formula, space group, system, functional, remark, result, observed
Cu2ZnTiS4, P-42m, -, HSE06, -, atomic volume 19.2 A^3/atom, -
YCuI4, P4/nbm, -, DD-r2SCANH with spin-orbit coupling, -, computed band-gap energy 3.19 eV, -
CaSnTe2, I4_1/amd, -, r2SCAN+rVV10, -, computed Eg (direct) 0.98 eV, -
Hf3Ge7TcSiF32, Pm, (100) surface, r2SCAN+rVV10, may be polar, surface energy per unit area 0.32 J/m2, -
Co3AlSi5, Imm2, -, r²SCAN, -, incompressibility 181 GPa, -
RhIrGe2, Pmn2_1, -, LDA, -, magnetic moment 0.00 μ_B/atom, -
Sr2PbHfSi2O10, P-1, -, r²SCAN, -, E_f -2.93 eV/atom, -
In3AsSe2, P3m1, -, HSE06, -, computed band-gap energy 0.57 eV, -
YNiZn11, C2/m, -, r²SCAN, -, E_f -0.25 eV/atom, -
TaNb2WSe8, Imm2, -, vdW-DF-cx, -, magnetic moment 0.00 μ_B/atom, -
ZnBeTe2, Pmc21, -, r²SCAN, -, incompressibility 54 GPa, -
SnSi7, P-43m, -, r²SCAN, -, atomic volume 21.7 A^3/atom, -
Ba10Bi4O3, I4/mmm, -, r2SCAN+rVV10, -, incompressibility 39 GPa, -
Y2PtGe6, Cmce, -, r²SCAN, -, magnetic moment 0.00 μ_B/atom, -
GeSi19C20, Pm, -, HSE06, -, computed band gap with SOC 3.11 eV, -
CuCdAlS3, Cm, -, r²SCAN, -, incompressibility 76 GPa, -
Ba5Hg3O, P4/mmm, -, r2SCAN+rVV10, -, incompressibility 27 GPa, -
CdInSbTe, R3m, (11-20) surface, r2SCAN+rVV10, -, ionization potential (IP) 5.11 eV, -
Mg2Zn, Fddd, slab: large, r²SCAN, −0.90 eV and −0.89 eV on other faces, E_ads(N) from r2SCAN -0.68 eV, -
InW3Te3, P6_3/m, -, r²SCAN, -, shear modulus of elasticity 22 GPa; modulus of elasticity in tension 55 GPa, -
Zr3Pt2CuIn2Sb, Cm, -, r²SCAN, -, crystal density 9.41 g/cm^3; energy above the convex hull of competing phases 11 meV per atom; E_coh 5.25 eV/atom, -
L11 PtAg (0001) surface, R-3m, slab: large, r²SCAN, -, E_ads of H2O (r2SCAN) -0.26 eV, -
AgCu2Ga3O6, P6_3/mmc, -, HSE06, -, atomic volume 11.3 A^3/atom, -
3R-MoS2, -, -, r2SCAN+D4, -, crystal density 4.89 g/cm^3; energy above the convex hull of competing phases -255 meV per atom, "density 5.0098 g/cm³ (3R, single crystal)"
Ge2TeI2, R-3m, (0001) surface, r2SCAN+rVV10, -, surface energy per unit area 0.12 J/m2, -
Na2Ba9Sn3O4 (021) surface, Cmmm, -, r2SCAN+rVV10, -, surface energy per unit area 0.60 J/m2, -
Cs2Rb2BaSrTh2O8, Pma2, -, r²SCAN, -, magnetic moment 0.00 μ_B/atom, -
RbBiS2, R-3m, -, G0W0 with spin-orbit coupling, -, computed band-gap energy 1.73 eV, "band gap 1.36 eV (300 K, thermal gap)"
AuBi, Cmcm, -, r²SCAN, -, E_f 0.00 eV/atom, -
cubic BAs (210) surface, F-43m, -, r²SCAN, may be polar, surface energy per unit area 1.83 J/m2, -
NaLiNi3Ga5, P4/nmm, -, r2SCAN+rVV10, -, atomic volume 13.7 A^3/atom, -
Li8Hf7N12, C2/m, -, r²SCAN, -, energy above the convex hull of competing phases 22 meV per atom, -